We ran PBE on WSiC2 (P63mc) (-1.5% biaxial strain in the (0001) plane) (remark: without LO-TO splitting) and found that its maximum zone-center phonon frequency (no LO-TO splitting) is 793 cm⁻¹.
In experiments on InSe (gamma (layered), R3m), the highest zone-centre phonon is 227 cm⁻¹ (Raman). When indium monoselenide (I4/mcm, No. 140) is calculated with r²SCAN+SOC (remark: without LO-TO splitting), the maximum zone-center phonon frequency (no LO-TO splitting) is 234 cm⁻¹.
As measured, InN (F-43m) has a highest zone-centre phonon of 457 cm⁻¹ (film, Raman scattering). When zinc blende indium nitride (-3% biaxial strain in the (001) plane) is calculated with r²SCAN (remark: without LO-TO splitting), the maximum zone-center phonon frequency (no LO-TO splitting) is 495 cm⁻¹.
When Cd4Bi6ICl (C2) is calculated with PET-OMat-S (machine-learned potential) (remark: without LO-TO splitting), the maximum zone-center phonon frequency (no LO-TO splitting) is 171 cm⁻¹.